crystal & space group & system & measured & theory & remark & result \\
\hline
ZrMoSe4 & P2/m & - & - & DFT (LDA) & - & density of states N(E) averaged over approximately EF ± 0.2 eV 0.614 states/eV per atom \\
ordered Sn0.5Ge0.5 & P6_3mc, No. 186 & uniaxial [0001] strain of -1.2% & - & GFN1-xTB (tight binding) & - & softest optical mode frequency at q = 0 (negative if unstable) 24.81 cm-1 \\
PdTeSe & C2/m, No. 12 & uniaxial [010] strain of +0.75% & - & PET-OMat-S (machine-learned potential) & - & volume per atom 23.0 Å^3/atom \\
hexagonal LaBr3 & - & - & volume 30.98 Å³/atom (diffraction) & PET-MAD-S 1.6 (machine-learned potential) & - & volume per atom 31.5 Å^3/atom \\
SnGe2O6 & C222, No. 21 & - & - & DFT-HSE06 & - & computed band-gap energy 4.39 eV \\
ScCu2InO4 & C2/m, No. 12 & +1% biaxial strain parallel to (010) & - & PBE0 & - & computed band-gap energy 3.20 eV \\
HfZrRuN3 & P2_1/m, No. 11 & - & - & revTPSS & - & density of states N(E) averaged over approximately EF ± 0.4 eV 0.308 states/eV per atom \\
Te2SO9 & Cmmm & at 16 GPa & - & DFT-PBE & - & lattice parameter along the a axis 6.832 angstrom; unit-cell parameter b 11.59 angstrom; c lattice constant 3.667 angstrom; crystal density 4.934 g cm⁻³; mean NN distance 1.750 angstrom; shortest Te nearest-neighbour distance 1.833 angstrom \\
ordered In0.75Ga0.25Se & P3m1, No. 156 & uniaxial [1-100] strain of -1% & - & MACE-MPA-0+D3(BJ) (machine-learned potential) & - & volume per atom 28.8 Å^3/atom \\
WNbS4 & P-6m2 & - & - & DFT (LDA) & doubtful: it includes the strain energy of another functional's geometry & formation energy from the elements -1.12 eV per atom \\
Pt3Cd3SnSb & Pmm2, No. 25 & - & - & revPBE & - & computed band-gap energy 0.00 eV \\
Ni7Si4 & P-6m2, No. 187 & -1.5% biaxial strain parallel to (0001) & - & PET-OMat-S (machine-learned potential) & - & volume per atom 11.3 Å^3/atom \\
PbS & - & 2D form & - & GLLB-SC & - & computed lowest direct bandgap 2.994 eV \\
Nd2CuO4 & I4/mmm, No. 139 & - & a = 3.944 Å (tetragonal), density 7.3 g/cm³ (tetragonal) & DFT-PBE & - & lattice parameter along the a axis 3.768 angstrom; c lattice constant 12.86 angstrom; crystal density 7.568 g cm⁻³; mean NN distance 2.080 angstrom \\
GaAs & - & - & band gap 1.35 eV (cubic) & GW (G0W0@PBE) & - & computed band-gap energy 1.32 eV \\
Sn2Si6C7Ge & P3m1, No. 156 & - & - & MACE-MPA-0 (machine-learned potential) & - & softest optical mode frequency at q = 0 (negative if unstable) 39.89 cm-1 \\